PET-OMAD-S (machine-learned potential) gives orthorhombic PdAg2Se (space group Cmcm) (-0.75% biaxial strain in the (001) plane) a volume of 17.6 Å³/atom.
PET-MAD-S 1.6 (machine-learned potential) predicts that TaTiW4 (space group C2/m) (+0.8% uniaxial strain along [010]) has a volume of 16.4 Å³/atom.
GGA-PBEsol predicts that tetragonal NiFe (space group P4/nmm) has a volume of 10.7 Å³/atom. In experiments on NiFe (P4/mmm), the volume is 11.49 Å³/atom (diffraction).
GGA-PBEsol predicts that Zr3Ni4Si3Ge (space group Imm2) (-1% biaxial strain in the (001) plane) has a volume of 14.0 Å³/atom.
Stillinger-Weber (force field) predicts that orthorhombic Cd6SSe2Te3 (space group Pmm2) has a volume of 30.2 Å³/atom.
PET-OMat-S (machine-learned potential) gives orthorhombic TiZr3Co4 (space group Pmmm) a volume of 15.5 Å³/atom.
MACE-MPA-0 (machine-learned potential) gives SrPd5Ge2 (space group Immm) a volume of 18.4 Å³/atom.
GFN1-xTB (tight binding) predicts that rhombohedral Ti3MoN4 (space group R-3m) has a volume of 9.7 Å³/atom.